Simulation summary

## Sc$_{3}$Ga$_{3}$Al$_{2}$N$_{8}$ [P$\bar{4}$], $\mathrm{V_{Al}}^{×}$ defect (site 1 of 2), 32-atom host supercell
HISS results
remark: doubtful: the cell, or its vacuum, may be too small for this result
theoretical widest gap near the Fermi level: 1.620 eV

## MgZn5SeTe5 [P3m1]
OFR2 results
theoretical widest gap near the Fermi level: 1.490 eV
theoretical gap between filled and empty levels: 1.490 eV

## CuGaSi$_{2}$O$_{6}$ [R3]
r²SCAN results
theoretical widest gap near the Fermi level: 1.075 eV
theoretical gap between filled and empty levels: 0.771 eV

## rocksaline MgMoN$_{2}$
HSE06 results
theoretical widest gap near the Fermi level: 1.217 eV
theoretical gap between filled and empty levels: 1.217 eV

## orthorhombic zinc silicon nitride, $\mathrm{As_{N}}$ defect (site 2 of 2), substitution level 1/16
HSE06 results
theoretical widest gap near the Fermi level: 3.380 eV
theoretical gap between filled and empty levels: 3.380 eV

## Ba$_{2}$MgTeO$_{6}$ [Fm$\bar{3}$m], vanadium on the Te site, substitution level 1/4
HSE06 results
theoretical widest gap near the Fermi level: 2.650 eV
theoretical gap between filled and empty levels: 0.601 eV
net spin moment of the cell: 1 μB
largest spin moment on one atom: 0.175 μB

## ZnIn2S2Se2 [P1], As substituting for S (site 2 of 2), 1 in 10
evGW@r2SCAN results
theoretical widest gap near the Fermi level: 1.609 eV
theoretical gap between filled and empty levels: 1.609 eV

## K$_{2}$VCl$_{3}$F [Immm]
HSE06 results
remark: not the ground state
theoretical widest gap near the Fermi level: 3.163 eV
theoretical gap between filled and empty levels: 3.163 eV
largest spin moment on one atom: 2.404 μB

## KNaPb$_{2}$Br$_{6}$ [R3], $\mathrm{Na_{Pb}}^{×}$ defect (site 1 of 2), 30-atom host supercell
GGA-PBEsol results
theoretical widest gap near the Fermi level: 2.793 eV
theoretical gap between filled and empty levels: 0.000 eV

## elemental silicon (Si) [C2/m], $\mathrm{O_{i}}^{×}$ defect, 54-atom host supercell
AM05 results
theoretical widest gap near the Fermi level: 0.519 eV
theoretical gap between filled and empty levels: 0.519 eV
experiment: undoped Si (diamond structure, Fd-3m): band gap 1.12 eV

## indium sesquitelluride (In$_{2}$Te$_{3}$) [I4$_{1}$md], $\mathrm{Ga_{In}}$ defect, substitution level 1/12
r2SCANh+SOC results
theoretical widest gap near the Fermi level: 1.853 eV
theoretical gap between filled and empty levels: 1.853 eV
experiment: undoped In2Te3 (α, F-43m): band gap 1.2 eV (0 K)

## Ga$_{8}$P$_{3}$As$_{3}$Sb$_{2}$ [Amm2], $\mathrm{Er_{Ga}}$ defect (next to 4 P), substitution level 1/16
HSE06 results
theoretical widest gap near the Fermi level: 0.891 eV
theoretical gap between filled and empty levels: 0.891 eV
net spin moment of the cell: 3 μB
largest spin moment on one atom: 3.007 μB

## BaCrSeO$_{6}$ [C2]
GGA-PBEsol results
remark: doubtful
theoretical widest gap near the Fermi level: 0.528 eV

## Ag2MnSnS4 [I-4], Al substituting for Sn, 1 in 4
r²SCAN results
theoretical widest gap near the Fermi level: 1.175 eV
theoretical gap between filled and empty levels: 0.000 eV
experiment: undoped Ag2MnSnS4 (monoclinic): band gap 2.0 eV

## indium(II) telluride (InTe) [C2/m], $\mathrm{Te_{In}}^{×}$ defect (site 3 of 3), 36-atom host supercell
r2SCAN+D3(BJ) results
theoretical widest gap near the Fermi level: 0.361 eV
theoretical gap between filled and empty levels: 0.000 eV
experiment: undoped InTe (I4/mcm): band gap 0.22 eV (polycrystal, optical absorption)

## stibnite (diantimony trisulfide), $\mathrm{Re_{Sb}}$ defect (5-fold site), substitution level 1/16
rVV10 results
remark: doubtful
theoretical widest gap near the Fermi level: 0.205 eV
experiment: undoped Sb2S3 (orthorhombic stibnite, Pnma): band gap 1.7 eV (single crystal, optical absorption)

## elpasolite Rb$_{2}$NaCrF$_{6}$, $\mathrm{Ba_{Rb}}$ defect, substitution level 1/6
r2SCAN0 results
theoretical widest gap near the Fermi level: 3.942 eV
theoretical gap between filled and empty levels: 0.000 eV
net spin moment of the cell: 10 μB
largest spin moment on one atom: 2.993 μB

## CsGeBiBr$_{6}$ [P312]
EV93 results
theoretical widest gap near the Fermi level: 3.015 eV
theoretical gap between filled and empty levels: 3.015 eV

## LiCl$_{2}$ [P$\bar{1}$], $\mathrm{Mg_{Li}}$ defect, substitution level 1/8
evGW@r2SCAN results
remark: doubtful
theoretical widest gap near the Fermi level: 4.550 eV

## wurtzite-stannite Cu2ZnGeS4 [Pmn21], Pb substituting for Cu, 1 in 8
r²SCAN results
theoretical widest gap near the Fermi level: 0.602 eV
theoretical gap between filled and empty levels: 0.000 eV
experiment: undoped Cu2ZnGeS4 (wurtz-stannite, Pmn21): band gap 2.25 eV (direct)

## KCrS2O8 [P-3], Se substituting for S, 1 in 6
HSE06 results
theoretical widest gap near the Fermi level: 4.913 eV
theoretical gap between filled and empty levels: 4.913 eV
net spin moment of the cell: 9 μB
largest spin moment on one atom: 2.597 μB

## TiGeO$_{4}$ [Pmmm], $\mathrm{N_{O}}$ defect (next to 3 Ge), 3.12% N doping
HSEsol results
theoretical widest gap near the Fermi level: 3.018 eV
theoretical gap between filled and empty levels: 3.018 eV
net spin moment of the cell: 1 μB
largest spin moment on one atom: 0.746 μB

## SnSi$_{3}$ [P$\bar{4}$m2]
HSE12 results
theoretical widest gap near the Fermi level: 0.790 eV
theoretical gap between filled and empty levels: 0.790 eV

## Fr$_{2}$GeP$_{2}$ [Ibam], $\mathrm{Ge_{i}}^{×}$ defect, 30-atom host supercell
GAM results
theoretical widest gap near the Fermi level: 0.814 eV
theoretical gap between filled and empty levels: 0.814 eV

## SrNbNO$_{2}$ [P4mm]
r²SCAN results
theoretical widest gap near the Fermi level: 2.020 eV
theoretical gap between filled and empty levels: 2.020 eV
experiment: SrNbNO2 (alloy, I4/mcm): band gap 1.9 eV (optical absorption edge)

## cadmoselite (cadmium(II) selenide), $\mathrm{Hg_{Cd}}$ defect, substitution level 1/18
r2SCAN+D3(BJ)-ATM results
theoretical widest gap near the Fermi level: 0.989 eV
theoretical gap between filled and empty levels: 0.989 eV
experiment: undoped CdSe (hexagonal, P63mc): band gap 1.8 eV

## ε-iron monosilicide
HSE06 results
theoretical widest gap near the Fermi level: 1.460 eV
theoretical gap between filled and empty levels: 1.460 eV
experiment: band gap 0.06 eV (cubic, approximate, below 100 K; gap closes at higher temperature)

## Ba3Ga3Si2TaO14 [P321], Ge substituting for Ga, 1 in 6
HSE06 results
theoretical widest gap near the Fermi level: 3.255 eV
theoretical gap between filled and empty levels: 1.446 eV
net spin moment of the cell: 1 μB
largest spin moment on one atom: 0.183 μB

## K$_{6}$CuSi$_{2}$O$_{8}$ [P$\bar{1}$]
vdW-DF2 results
remark: doubtful
theoretical widest gap near the Fermi level: 0.919 eV

## Sc7NiI12 [R-3], neutral I interstitial, 40-atom cell
HSE06 results
remark: doubtful
theoretical widest gap near the Fermi level: 0.488 eV
theoretical gap between filled and empty levels: 0.488 eV

## Ga$_{2}$Ti$_{2}$O$_{7}$ [P2$_{1}$/c], $\mathrm{Zn_{Ga}}$ defect, substitution level 1/8
HSE06 results
theoretical widest gap near the Fermi level: 2.625 eV
theoretical gap between filled and empty levels: 2.149 eV
net spin moment of the cell: 1 μB
largest spin moment on one atom: 0.745 μB

## ferroelectric lithium metatantalate
HSE06 results
theoretical widest gap near the Fermi level: 5.410 eV
theoretical gap between filled and empty levels: 5.410 eV
experiment: band gap 4.71 eV (UV absorption edge)